Calculated properties

Crystal & Symmetry & Functional & Result & expt. \\
\hline
Zn$_{4}$TeSe$_{3}$ & P$\bar{4}$3m & GW (G0W0@r2SCAN) & calculated lowest direct bandgap 2.43 eV; Z(VBM) 0.78; CBM quasiparticle weight Z 0.81; calculated band gap in the presence of spin-orbit coupling 2.26 eV; calculated spin-orbit-corrected direct band-gap energy 2.26 eV & - \\
Rb2BaMo2O8 & R-3m & HSE06 & calculated lowest direct bandgap 6.16 eV; calculated band gap in the presence of spin-orbit coupling 6.03 eV & optical gap = 4.4 eV (UV/Vis-NIR absorption edge) \\
La$_{4}$Zr$_{3}$O$_{12}$ & P$\bar{1}$ & HSE06 & calculated lowest direct bandgap 5.57 eV; calculated band gap in the presence of spin-orbit coupling 5.47 eV & - \\
KNa2NbBr8 & P-1 & HSE06 & calculated lowest direct bandgap 1.63 eV; calculated band gap in the presence of spin-orbit coupling 1.56 eV & - \\